Simulation summary

Compound & Symmetry & Case & Theory & Remark & Result & experiment \\
\hline
SnSi7C8 & F-43m & - & MACE-MPA-0 (machine-learned potential) & - & volume 11.2 Å³/atom & - \\
Li$_2$ZrRh$_4$Bi & #166 & - & PBEsol & - & formation energy -0.46 eV/atom & - \\
PtCoOSe & #160 & (11$\bar{2}$0) surface plane, thickness t = 6.1 Å & PBEsol & - & electron affinity 4.95 eV & - \\
ordered Hf$_{0.5}$Zr$_{0.5}$O$_2$ & #7 & - & MACE-MPA-0+D3(BJ) (machine-learned potential) & - & volume 11.3 Å³/atom & - \\
layered hexagonal aluminum nitride & - & Ga on the Al site, 1-in-16 replacement & HSE06@PBE & - & calculated widest gap near the Fermi level 4.423 eV; calculated gap between filled and empty levels 4.423 eV & undoped AlN (P63mc): band gap 6.0 eV (direct) \\
Ge3SSeTe & P3m1 & (11-20) surface, 4.0 Å film & PBE & - & electron affinity 3.83 eV & - \\
AlTaO4 & C2/m & (001) surface, 18.6 Å film & TPSS & - & electron affinity 3.01 eV & - \\
Pb$_2$FeTaO$_6$ (lead iron tantalate) & #123 & - & HSE06 & not the ground state & largest spin moment on one atom 4.038 μB & Pb2FeTaO6 (alloy, R3m): ordered moment 3.08 μB (for Fe, 10 K, neutron powder diffraction) \\
TiSi (titanium monosilicide) & #65 & (010) surface plane, thickness t = 10.5 Å & vdW-DF-cx & - & density of states within about 0.2 eV of the Fermi level 0.704 states/eV per atom & - \\
La$_2$NiSi$_3$ & #187 & (11$\bar{2}$0) surface plane, thickness t = 4.0 Å & LDA & - & density of states within about 0.2 eV of the Fermi level 0.804 states/eV per atom & - \\
Pb2SeTe & R-3m & (11-20) surface, 8.8 Å film & PBE & - & electron affinity 3.76 eV & - \\
InAl3O6 & R3 & - & PBEsol & - & formation energy -2.73 eV/atom & - \\
SiGe5N8 & Cc & neutral Si-on-Ge antisite (site 1 of 5), 28-atom cell, from the pure elements & PBEsol & - & formation energy -2.31 eV & - \\
rock-salt tantalum monocarbide & - & (110) surface plane, thickness t = 7.9 Å & vdW-DF-C09 & doubtful: it includes the strain energy of another functional's geometry & surface energy 4.01 J/m2 & TaC (phase not stated): mean surface energy 1.29 J/m² (1373 K) \\
NbMoSe$_4$ & - & atomically thin sheet & PBEsol & - & density of states within about 0.4 eV of the Fermi level 0.618 states/eV per atom & - \\
PdSn$_4$ & #68 & - & PBE & - & formation energy -0.23 eV/atom & formation enthalpy -135 kJ/mol \\
GeHf$_3$O$_8$ & #115 & neutral vacancy on the Hf sublattice (site 2 of 2), cell size N$_{atoms}$ = 24 & PBEsol & - & mean outward shift of the defect site's first shell of neighbours -0.071 Å; largest shift of a host atom 1.104 Å & - \\
WS$_2$ (tungsten disulphide) & - & neutral vacancy on the W sublattice in a sheet, cell size N$_{atoms}$ = 36 & PBE & - & electron affinity 5.37 eV & - \\
Lu$_2$SO$_2$ & #46 & - & PBEsol & - & electron effective mass 0.45 m_e & - \\
NbO$_2$ (niobium dioxide) & #194 & atomically thin sheet, 2 ML & PBE+D3(BJ) & - & work function 7.08 eV & - \\
H$_4$FeMnO$_4$ & #10 & Cu on the Mn site, 1-in-4 replacement & r2SCAN+rVV10 & not the ground state; doubtful: it includes the strain energy of another functional's geometry & substitution energy 2.63 eV & - \\
Nb$_2$AlC MAX phase & - & B on the C site, 1-in-8 replacement & PBEsol & - & lattice constant a 3.096 Å; lattice constant c 13.87 Å; mean distance from the doped site to its 6 nearest neighbours 2.199 Å; change in volume per atom 0.568 % & - \\
Mo$_2$S$_2$SeTe & #156 & As on the Se site (site 1 of 2), 1-in-6 replacement & rVV10 & - & lattice constant a 3.338 Å; lattice constant c 25.99 Å; mean distance from the doped site to its 3 nearest neighbours 2.585 Å; change in volume per atom -0.661 % & - \\
Fe$_2$CoNi & #123 & - & PBEsol & - & lattice constant a 2.875 Å; lattice constant c 5.306 Å & - \\